When orthorhombic Pt3 Sc2 Si5 in No. 72 is calculated with r²SCAN, the volume is 16.2 Å³ per atom.
We ran r²SCAN on monoclinic Al1 Ge3 O14 Sc3 Ti1 in No. 8 (no spin) and found that its volume is 10.0 Å³ per atom.
When Ti3P-type Ta$_{3}$Si is calculated with r²SCAN, the volume is 16.8 Å³ per atom.
When triclinic Li13 Ni9 O22 in No. 2 is calculated with r²SCAN, the volume is 8.1 Å³ per atom.
We ran r²SCANh on triclinic Ag8 Cd15 Ga8 S32 Sn1 in No. 1 and found that its volume is 23.6 Å³ per atom.
When La (P63/mmc) is measured, the volume is 37.42 Å³/atom (diffraction). When dhcp lanthanum is calculated with r²SCAN+rVV10, the volume is 36.0 Å³ per atom.
When monoclinic Hg1 Na3 Rb1 in No. 11 is calculated with r²SCAN+rVV10, the volume is 39.5 Å³ per atom.
When tetragonal Ga2 Ta3 in No. 127 (no spin) is calculated with r²SCAN, the volume is 16.4 Å³ per atom.
When cubic Hf1 Ru2 Ta1 in No. 225 is calculated with r²SCAN, the volume is 16.2 Å³ per atom.
In experiments on B2 Fe5 P1 (I4/mcm), the volume is 9.70 Å³/atom (diffraction). When tetragonal B2 Fe5 P1 in No. 140 is calculated with r²SCAN, the volume is 9.7 Å³ per atom.
When tetragonal Al2 Co3 Si1 in No. 123 is calculated with r²SCAN, the volume is 11.0 Å³ per atom.
When trigonal As2 La1 Li3 in No. 164 is calculated with r²SCANh, the volume is 19.3 Å³ per atom.
We ran r²SCAN+rVV10 on orthorhombic Al1 Zn3 Zr2 in No. 25 and found that its volume is 17.1 Å³ per atom.
Measurements on BaFe2As2 (I4/mmm) find a volume of 20.43 Å³/atom (293 K, diffraction). We ran r²SCAN on tetragonal BaFe$_{2}$As$_{2}$ (Ba-122) in No. 139 and found that its volume is 21.5 Å³ per atom.
When LiHf3S6 in P-3m1 is calculated with rev-vdW-DF2, the volume is 20.0 Å³ per atom.
We ran r²SCAN+rVV10 on trigonal N3 Sc1 Y2 in No. 164 and found that its volume is 13.5 Å³ per atom.
We ran r²SCAN0 on orthorhombic Ca24 Mg7 O32 Sc1 in No. 69 and found that its volume is 12.6 Å³ per atom.
We ran r²SCAN on CdZn3O4 in Pmn21 and found that its volume is 12.8 Å³ per atom.
When orthorhombic Br2 Cl1 Cs1 Pb1 in No. 63 is calculated with HSEsol, the volume is 36.2 Å³ per atom.
When rhombohedral Br2 La2 Sb1 in No. 166 is calculated with r²SCAN+rVV10, the volume is 34.8 Å³ per atom.
We ran r²SCAN+rVV10 on Ba3H5I in P-6m2 and found that its volume is 21.0 Å³ per atom.
When orthorhombic Be16 Se1 Te31 Zn16 in No. 44 is calculated with HSEsol, the volume is 24.6 Å³ per atom.
We ran r²SCAN on Y4Ti3O12 in R-3 and found that its volume is 11.3 Å³ per atom.
We ran r²SCAN on hexagonal C1 Ge3 Zr5 in No. 193 and found that its volume is 17.8 Å³ per atom.
Measurements on USi2 (P6/mmm) find a volume of 20.08 Å³/atom (diffraction). We ran r²SCAN on β-uranium disilicide (no spin) and found that its volume is 17.5 Å³ per atom.
When Ag2ZnSnSe3S in Cm is calculated with HSE06+D3, the volume is 24.5 Å³ per atom.
When orthorhombic In3 N2 Sr7 in No. 65 is calculated with r²SCAN, the volume is 30.0 Å³ per atom.
We ran r²SCAN+rVV10 on monoclinic Te3 Tl2 Zr1 in No. 12 and found that its volume is 32.8 Å³ per atom.
We ran r²SCAN+rVV10 on triclinic As1 Cd1 Ge1 P1 Sn1 in No. 1 and found that its volume is 23.8 Å³ per atom.
We ran r²SCANh on monoclinic Ca8 Co1 Mn15 Sb16 in No. 8 and found that its volume is 26.7 Å³ per atom.
When trigonal O6 Sn2 Zr1 in No. 162 is calculated with r²SCAN, the volume is 12.2 Å³ per atom.
When rhombohedral Ag3 Cl6 Y1 in No. 148 is calculated with r²SCAN, the volume is 25.3 Å³ per atom.